Within DFT-PBE, SrCa3Hg2Sn2 (space group P-4m2) is found to have a K_0 of 35 GPa.
Within DFT (LDA), Ge2S5Sc2 (space group P-3m1, No. 164) is found to have a K_0 of 54 GPa.
AlLiSr (space group P63/mmc, No. 194) was studied in SevenNet-l3i5 (machine-learned potential), where its K_0 equals 23 GPa.
Within DFT-PBEsol, Ni2Pd3PtSi3 (space group Amm2, No. 38) is found to have a K_0 of 212 GPa.
IrPd3 (space group Pm-3m) was studied in DFT-PBE, where its K_0 equals 211 GPa.
Within DFT-PBE, ordered AlAs0.25P0.5Sb0.25 (space group Cm, No. 8) is found to have a K_0 of 68 GPa.
GeMg6SiSn (space group Imm2, No. 44) was studied in MACE-MPA-0+D3(BJ) (machine-learned potential), where its K_0 equals 57 GPa.
AsCd2Cl (space group P3m1, No. 156) was studied in DFT-PBE, where its K_0 equals 25 GPa.
PdPtSi2 (space group Pmc21) was studied in MACE-MPA-0 (machine-learned potential), where its K_0 equals 166 GPa.
Within MACE-MPA-0 (machine-learned potential), ordered EuPtAl2.5Ga0.5 (space group Amm2, No. 38) is found to have a K_0 of 77 GPa.
Within DFT-r2SCAN, SnGeO4 (space group Pmmm) is found to have a K_0 of 231 GPa.
Within PET-MAD-S 1.6 (machine-learned potential), ordered Mg1.5Zn0.5In (space group P-62m, No. 189) is found to have a K_0 of 49 GPa.
Within PET-OMat-S (machine-learned potential), Ba4CoCuHg2O8 (space group I4/mmm, No. 139) is found to have a K_0 of 62 GPa.
Within MACE-MPA-0 (machine-learned potential), Al2AsEuGa (space group P3m1, No. 156) is found to have a K_0 of 48 GPa.
Within DFT-PBE, rock salt sodium bromide (space group Fm-3m, No. 225) is found to have a K_0 of 19 GPa. In the lab, it shows a bulk modulus of 19.9 GPa (NaCl structure, 298 K, adiabatic).
defect chalcopyrite cadmium gallium selenide was studied in DFT-PBE, where its K_0 equals 32 GPa. Measurements on CdGa2Se4 (I-4) find a bulk modulus of 41.5 GPa (experimental value quoted from Grzechnik et al.).